Computed values

We ran revTPSS on orthorhombic HfGeSi2O8 (Pmmm) (at 20 gigapascals) and found that its volume is 8.9 Å³/atom.
When rhombohedral MgZnO2 (R3m) is calculated with PET-OMat-S+D3(BJ) (machine-learned potential), the volume is 12.0 Å³/atom.
When rhombohedral GeSi3 (R-3m) is calculated with DFT-r2SCAN, the volume is 22.1 Å³/atom.
We ran DFT-r2SCAN on CdHgTe2 (Cm) and found that its volume is 35.4 Å³/atom.
We ran DFT-PBE on monoclinic GeSi5N8 (Pm) (+3% [010] uniaxial strain) and found that its volume is 11.1 Å³/atom.
When trigonal Al6NP3Sb2 (P3m1) is calculated with MACE-MPA-0 (machine-learned potential), the volume is 21.6 Å³/atom.
When cubic perovskite BaMoO3 (Pm-3m) (+2% biaxial strain in the (110) plane) is calculated with DFT-r2SCAN, the volume is 13.5 Å³/atom.
We ran DFT-PBEsol on Si3As4 (P31c) and found that its volume is 22.7 Å³/atom.
When HfZrS4 (P2/m) (-2% biaxial strain in the (100) plane) is calculated with SevenNet-0+D3(BJ) (machine-learned potential), the volume is 21.1 Å³/atom.
We ran r2SCAN+D3(BJ)-ATM on rhombohedral InGaPSb (R3m) and found that its volume is 27.0 Å³/atom.
We ran DFT-PBEsol on tetragonal hafnium silicate (HfSiO4) (P-4m2) and found that its volume is 9.9 Å³/atom. In experiments on HfSiO4 (I41/amd), the volume is 10.73 Å³/atom (diffraction).
When hexagonal ZnGa2PbO6 (P-6m2) is calculated with DFT-PBE, the volume is 12.5 Å³/atom.